Computed values

rock-salt GeS (Fm-3m) by MACE-MPA-0 (machine-learned potential) (remark: doubtful: it includes the strain energy of another functional's geometry) => formation energy -0.20 eV/atom; vs lab value: GeS (orthorhombic, Pnma): formation enthalpy -69 kJ/mol
B20 ruthenium monosilicide, (001) in-plane biaxial strain of +1.5%, no out-of-plane cell relaxation by GW (G₀W₀@PBE) (remark: doubtful: the step to a band edge, which was taken from another method's bands, may not hold here) => calculated smallest direct gap 0.391 eV; vs lab value: unstrained RuSi (P213): band gap 0.31 eV (activated resistivity)
C2 Si1 Sn1 (P6$_3$mc, hexagonal), uniaxial strain ∥ [0001]: -1.5% by PBE (remark: without LO-TO splitting) => highest zone-center phonon frequency 877 cm-1
B1 Ga2 Ni3 Ti3 (Amm2, orthorhombic), biaxial ε$_∥$ = -1%, (001) plane by SevenNet-l3i5 (machine-learned potential) (remark: doubtful: it relaxed to a cell whose proportions differ from the given one's by over 8%) => volume 13.0 Å³/atom
HfGeO4 (I41/a), +1.5% biaxial strain in the (001) plane by PBEsol => volume 10.4 Å³/atom; vs lab value: unstrained HfGeO4 (I41/a): volume 10.34 Å³/atom (diffraction)
cubic antiperovskite Ca$_3$GeO by PBEsol => density 3.392 g/cm³, mean distance to the nearest neighbour 2.532 Å, lattice constant a 4.676 Å, mean distance from the Ge site to its 12 nearest neighbours 3.306 Å; vs lab value: a = 4.728 Å (diffraction)
Ag2 Br1 Cl1 (Imma, orthorhombic), (001) in-plane biaxial strain of +3.6%, no out-of-plane cell relaxation by PBE => mean distance to the nearest neighbour 2.905 Å, shortest distance from Ag to its first shell of neighbours 2.876 Å, longest distance from Ag to its first shell of neighbours 2.987 Å
Al2 N1 P1 (P$\bar{3}$m1, trigonal) by r2SCAN+rVV10 => volume 11.6 Å³/atom
Ge5 Si1 (Imm2, orthorhombic), biaxial ε$_∥$ = +1.5%, (001) plane by mBJ => hole mass (harmonic mean over directions) 0.123 m_e
Fe1 Ge1 Sc1 (P$\bar{6}$2m, hexagonal), biaxial ε$_∥$ = +1%, (10$\bar{1}$0) plane by PBEsol => density of states within about 0.2 eV of the Fermi level 1.035 states/eV per atom, spin polarisation near the Fermi level -48.72 %, largest spin moment on one atom 2.033 μB; vs lab value: Fe1 Ge1 Sc1 (P-62m): ordered moment 0.53 μB (for Fe, at 4 K, by neutron diffraction, on a single crystal)
Zn2SSe (Cm) by PBEsol => static dielectric constant 9.7
Hg4S3Te (I-42m), I-42m order by LDA => formation energy -0.23 eV/atom
Cd1 Mn1 S2 (P3m1, trigonal) by HSE03 (remark: not the ground state) => calculated band gap 1.81 eV; vs lab value: Mn0.5Cd0.5S (alloy): optical gap 2.24 eV (powder, direct-gap plot, (αhν)^2, diffuse reflectance Tauc plot)
PtMnSb (F-43m) by r2SCAN => net magnetic moment 1.38 μB/atom; vs lab value: saturation moment per atom 1.38 μB
O8 V2 W1 (Cm, monoclinic) by PBE+U => net magnetic moment 0.00 μB/atom
Bi1 Na2 O4 Sb1 (C2, monoclinic), C2 ordered phase, 100% dissimilar pairs by PBE => volume 16.1 Å³/atom
Cu1 Zr1 (Cm, monoclinic), biaxial ε$_∥$ = -2%, (010) plane by PBEsol => longest distance from Zr to its first shell of neighbours 3.334 Å, strain normal to the (010) plane 1.944 %
BNT (NaBiTi$_2$O$_6$) (I$\bar{4}$2m, tetragonal) by PBEsol => density 6.223 g/cm³, mean distance to the nearest neighbour 2.051 Å, lattice constant a 5.378 Å, lattice constant c 7.818 Å, mean distance from the Bi site to its 8 nearest neighbours 2.542 Å; vs lab value: Na0.5Bi0.5TiO3 (alloy, rhombohedral perovskite, R3c): density 6.01 g/cm³ (ceramic, X-ray density, powder XRD Rietveld)
Tm3Ni6Tl2 (Im-3m) by PBE => lattice constant a 9.124 Å
niobium(IV) oxide (NbO$_2$) (I4$_1$/amd, tetragonal), biaxial ε$_∥$ = -0.5%, (110) plane by PBEsol => volume 11.6 Å³/atom; vs lab value: unstrained NbO2 (I41/a): volume 11.69 Å³/atom (diffraction)
rhombohedral GaLaO$_3$ (R$\bar{3}$c, rhombohedral), biaxial ε$_∥$ = +2.4%, (0001) plane by PBE => volume 12.6 Å³/atom; vs lab value: unstrained GaLaO3 (R-3c): volume 11.91 Å³/atom (diffraction)
N8 Nb5 Ta3 (Imm2, orthorhombic), uniaxial strain ∥ [001]: +1.2% by PET-OMAD-S (machine-learned potential) => volume 10.5 Å³/atom
plumbous oxide (PbO), two-dimensional crystal by HSE06 => calculated band gap 3.52 eV
Mo1 S8 W3 (P$\bar{6}$m2, hexagonal), at 2 GPa by PBE+D3(BJ) => change in volume -3.231 %